First-principles data

PBEsol run on CsCl-type RuTi finished: crystal density = 8.766 g/cc, mean nearest-neighbour (NN) spacing = 2.636 Å, unit-cell edge length a = 3.044 Å, average distance from the Ti site to its 8 nearest neighbors = 2.636 Å; vs experiment: a = 3.06 Å
PBEsol run on RuIrGeSi (space group Pmn21) finished: crystal density = 11.64 g/cc, mean nearest-neighbour (NN) spacing = 2.452 Å, unit-cell edge length a = 3.002 Å, length of lattice vector b = 5.809 Å, cell length c = 6.444 Å, average distance from the Ir site to its 12 nearest neighbors = 2.741 Å
PBE+D3(BJ) run on CuSnO2 (space group P4mm) finished: crystal density = 5.794 g/cc, mean nearest-neighbour (NN) spacing = 2.031 Å, unit-cell edge length a = 3.844 Å, cell length c = 4.155 Å, average distance from the Cu site to its 4 nearest neighbors = 1.954 Å
PBEsol run on HfNbC2 (space group P4/mmm) finished: crystal density = 10.61 g/cc, mean nearest-neighbour (NN) spacing = 2.257 Å, unit-cell edge length a = 3.200 Å, cell length c = 4.514 Å, average distance from the Nb site to its 6 nearest neighbors = 2.261 Å
PBE run on Pd4InGe (space group P-6m2) finished: crystal density = 10.45 g/cc, mean nearest-neighbour (NN) spacing = 2.645 Å, unit-cell edge length a = 4.472 Å, cell length c = 5.625 Å, d_avg (Pd site to first-shell neighbours) = 2.877 Å
rev-vdW-DF2 run on CdSnO2 (space group P4mm) finished: crystal density = 6.277 g/cc, mean nearest-neighbour (NN) spacing = 2.223 Å, unit-cell edge length a = 3.972 Å, cell length c = 4.411 Å, average distance from the O site to its 4 nearest neighbors = 2.227 Å
r2SCAN run on BaAl2SnO6 (space group I-42m) finished: crystal density = 6.163 g/cc, mean nearest-neighbour (NN) spacing = 2.019 Å, unit-cell edge length a = 5.406 Å, cell length c = 7.485 Å, average distance from the Ba site to its 20 nearest neighbors = 2.950 Å
PBEsol run on CdZnSSe (space group P3m1) finished: crystal density = 5.082 g/cc, mean nearest-neighbour (NN) spacing = 2.438 Å, unit-cell edge length a = 4.049 Å, cell length c = 13.29 Å, average distance from the Cd site to its 4 nearest neighbors = 2.525 Å
PBEsol run on La2TiGaO6 (space group R-3) finished: crystal density = 6.845 g/cc, mean nearest-neighbour (NN) spacing = 2.067 Å, unit-cell edge length a = 5.608 Å, cell length c = 13.13 Å, average distance from the Ga site to its 6 nearest neighbors = 1.978 Å
LDA run on SnSiO4 (space group P-6m2) finished: crystal density = 2.664 g/cc, mean nearest-neighbour (NN) spacing = 1.674 Å, unit-cell edge length a = 5.707 Å, cell length c = 9.315 Å, average distance from the Sn site to its 4 nearest neighbors = 1.893 Å
PBEsol run on In2GaSbAs2 (space group Imm2) finished: crystal density = 5.589 g/cc, mean nearest-neighbour (NN) spacing = 2.550 Å, unit-cell edge length a = 4.312 Å, length of lattice vector b = 12.87 Å, cell length c = 6.114 Å, average distance from the Sb site to its 4 nearest neighbors = 2.728 Å
PBE run on ZrSiC2 (space group P3m1), ordered P3m1 structure with 25% unlike-atom pairs finished: crystal density = 4.430 g/cc, mean nearest-neighbour (NN) spacing = 1.990 Å
PBEsol run on SiGe3 (space group C2/m) finished: crystal density = 4.604 g/cc, mean nearest-neighbour (NN) spacing = 2.410 Å, unit-cell edge length a = 13.18 Å, length of lattice vector b = 3.975 Å, cell length c = 6.878 Å, lattice parameter β (conventional cell) = 100.0 deg
PBEsol run on Mo (molybdenum) (space group Fm-3m) finished: crystal density = 10.25 g/cc, mean nearest-neighbour (NN) spacing = 2.802 Å, unit-cell edge length a = 3.962 Å, shortest Mo nearest-neighbor distance = 2.802 Å; vs experiment: Mo (bcc, Im-3m): density 10.22 g/cm³ (293 K)
PBE+D3(BJ) run on TiSnSe4 (space group P-3m1) finished: crystal density = 5.747 g/cc, mean nearest-neighbour (NN) spacing = 2.637 Å, unit-cell edge length a = 3.683 Å, cell length c = 11.87 Å, average distance from the Ti site to its 6 nearest neighbors = 2.586 Å
PBEsol run on K2NiO2 (space group I4/mmm) finished: crystal density = 2.892 g/cc, mean nearest-neighbour (NN) spacing = 2.093 Å, unit-cell edge length a = 3.918 Å, cell length c = 12.63 Å, average distance from the K site to its 5 nearest neighbors = 2.766 Å; vs experiment: a = 3.953, c = 12.838 Å (diffraction)
LDA run on ScN (scandium mononitride) (space group Fm-3m) finished: crystal density = 4.530 g/cc, mean nearest-neighbour (NN) spacing = 2.211 Å, unit-cell edge length a = 4.422 Å, average distance from the Sc site to its 6 nearest neighbors = 2.211 Å; vs experiment: density 4.21 g/cm³ (cubic, theoretical (fully dense) density), a = 4.5 Å (rock salt)
PBE run on RuNi3Si8 (space group C2/m) finished: crystal density = 5.028 g/cc, mean nearest-neighbour (NN) spacing = 2.360 Å, unit-cell edge length a = 12.95 Å, length of lattice vector b = 3.857 Å, cell length c = 6.741 Å, lattice parameter β (conventional cell) = 99.97 deg
r2SCAN run on Mo4AlC3 (space group P63/mmc) finished: crystal density = 7.656 g/cc, mean nearest-neighbour (NN) spacing = 2.211 Å, unit-cell edge length a = 3.099 Å, cell length c = 23.31 Å, d_avg (Mo site to first-shell neighbours) = 2.154 Å
r2SCAN run on CsNS (space group Amm2) finished: crystal density = 3.801 g/cc, mean nearest-neighbour (NN) spacing = 2.085 Å, unit-cell edge length a = 3.709 Å, length of lattice vector b = 5.887 Å, cell length c = 7.162 Å, d_avg (S site to first-shell neighbours) = 1.552 Å
PBEsol run on Ru7Pt (space group Im-3m) finished: crystal density = 13.39 g/cc, mean nearest-neighbour (NN) spacing = 2.629 Å, unit-cell edge length a = 6.072 Å, average distance from the Pt site to its 8 nearest neighbors = 2.629 Å
PBEsol run on Zr3GeO8 (space group Pmm2) finished: crystal density = 5.989 g/cc, mean nearest-neighbour (NN) spacing = 1.958 Å, unit-cell edge length a = 3.521 Å, length of lattice vector b = 7.058 Å, cell length c = 5.292 Å, average distance from the Ge site to its 4 nearest neighbors = 1.892 Å
PBE+D3(BJ) run on MgHgO10 (space group C2/m) finished: crystal density = 4.035 g/cc, mean nearest-neighbour (NN) spacing = 1.519 Å, unit-cell edge length a = 7.565 Å, length of lattice vector b = 6.599 Å, cell length c = 7.125 Å, lattice parameter β (conventional cell) = 117.1 deg
PBEsol run on InBTeF4 (space group F-43m) finished: crystal density = 5.171 g/cc, mean nearest-neighbour (NN) spacing = 1.899 Å, unit-cell edge length a = 7.506 Å, average distance from the Te site to its 20 nearest neighbors = 3.149 Å
PBEsol run on Nb2O5 (space group Pmm2) finished: crystal density = 5.118 g/cc, mean nearest-neighbour (NN) spacing = 1.917 Å, unit-cell edge length a = 3.809 Å, length of lattice vector b = 7.319 Å, cell length c = 6.188 Å, d_avg (Nb site to first-shell neighbours) = 1.995 Å; vs experiment: Nb2O5 (phase not stated): density 4.47 g/cm³ (theoretical (fully dense))
PBE run on BaSrTi2O6 (BST50) (space group Fm-3m), uniaxial strain ε = -0.8% along [001] finished: crystal density = 5.489 g/cc, mean nearest-neighbour (NN) spacing = 2.151 Å, shortest O–neighbor distance in the first coordination shell = 1.976 Å, first-shell O bond distance (max.) = 1.997 Å, average strain perpendicular to the loading direction = 0.206 %
PBEsol run on Co2Pt3Si10 (space group I4/mmm) finished: crystal density = 7.534 g/cc, mean nearest-neighbour (NN) spacing = 2.383 Å, unit-cell edge length a = 3.872 Å, cell length c = 28.92 Å, average distance from the Pt site to its 8 nearest neighbors = 2.482 Å
PBE run on CdMg2Sb2 (space group P-3m1) finished: crystal density = 4.876 g/cc, mean nearest-neighbour (NN) spacing = 2.929 Å, unit-cell edge length a = 4.651 Å, cell length c = 7.354 Å, average distance from the Cd site to its 6 nearest neighbors = 3.175 Å
PBE run on TaW2 (space group I4/mmm) finished: crystal density = 18.14 g/cc, mean nearest-neighbour (NN) spacing = 2.770 Å, unit-cell edge length a = 3.216 Å, cell length c = 9.714 Å, average distance from the Ta site to its 14 nearest neighbors = 2.983 Å
PBE run on InGaSbAs (space group R3m) finished: crystal density = 5.304 g/cc, mean nearest-neighbour (NN) spacing = 2.590 Å, unit-cell edge length a = 4.388 Å, cell length c = 21.47 Å, average distance from the Sb site to its 4 nearest neighbors = 2.734 Å
PBEsol run on BaHfS3 (barium hafnium sulfide) (space group Pm-3m) finished: crystal density = 5.630 g/cc, mean nearest-neighbour (NN) spacing = 2.682 Å, unit-cell edge length a = 4.953 Å, shortest Hf nearest-neighbor distance = 2.476 Å
PBE run on GaAl2Sb3 (space group Cc) finished: crystal density = 4.486 g/cc, mean nearest-neighbour (NN) spacing = 2.694 Å, unit-cell edge length a = 7.625 Å, length of lattice vector b = 13.21 Å, cell length c = 7.625 Å, lattice parameter β (conventional cell) = 109.5 deg